stannite-type Cu2HgSnSe4 was studied in the study of doping limits (r2SCAN, against HSE06's band edges), where its p-type doping limit above the VBM equals 0.16 eV and its n-type Fermi-level limit below EC equals -0.35 eV.
Within DFT (r2SCAN), α-manganese(II) molybdate is found to have a magnetic moment of 0.00 Bohr magnetons per atom.
a (11-24)-oriented NiAs-type chromium monoantimonide surface was studied in DFT (r2SCAN), where its surface energy equals 1.03 J/m^2.
Within DFT (r2SCAN), a neutral O vacancy in trigonal Ti2V4O9 [#165] is found to have a total magnetic moment change ΔM upon vacancy formation of 0.00 μB.
Within r2SCAN0, triclinic Ba7HgAl16O32 [#1] is found to have an E_f of -3.26 eV atom⁻¹.
Within an estimate of Ce³⁺'s light (r2SCAN+U ΔSCF and a learned potential's force constants, scaled to measurement), BaCaCl4 [P2/c] is found to have an estimated Ce³⁺ 5d–4f photoluminescence (PL) energy of 3.58 eV.
Within DFT (r2SCAN), rhombohedral Y3Ir7B2 [#166] is found to have a shear modulus G of 85 GPa and an elastic modulus (E) of 226 GPa.
Within DFT (r2SCAN), triclinic tetralithium diphosphate (Li4P2O7) [#2] is found to have an E_f of -2.54 eV atom⁻¹.
hexagonal Ba3CoN3 [#176] was studied in DFT (r2SCAN), where its ρ equals 5.34 g/cm3, its energy above the lowest-energy combination of other phases equals -12 meV/atom, its cohesive energy equals 4.22 eV atom⁻¹ and its electronic DOS g(EF) equals 0.15 per eV per atom.
A neutral Tb vacancy in orthorhombic TbWB4 [#55] (Tb-rich growth conditions) was studied in DFT (r2SCAN), where its formation energy equals 5.97 eV.
Within hybrid DFT (HSE06), monoclinic YSb15O24 [#6] is found to have a calculated band gap Eg of 3.43 eV.
Within DFT (r2SCAN), a (010)-oriented monoclinic SrCoRuO5 surface [#14] is found to have a VBM depth below vacuum of 4.66 eV.
a (100)-oriented orthorhombic Lu3BC3 surface [#63] was studied in DFT (r2SCAN), where its vacuum work function equals 3.39 eV.
Within r2SCAN+rVV10, K2C2O4 [P21/c] is found to have a mean atomic volume of 13.8 Å³/atom. Experimentally, K2C2O4 (Pbam) has a volume of 14.35 Å³/atom (diffraction).
Within r2SCAN+rVV10, against HSE06's band edges, interstitial Cl in Mg2HgTe3 [Cc] is found to have a donor level below the CBM of 1.24 eV, an acceptor CTL w.r.t. VBM of 0.83 eV and a depth ΔE of the deepest defect level from the closer of Ec and Ev of 0.83 eV.
Within hybrid DFT (HSE06), rhombohedral BiScTe3 [#160] is found to have a mean atomic volume of 33.0 Å³/atom.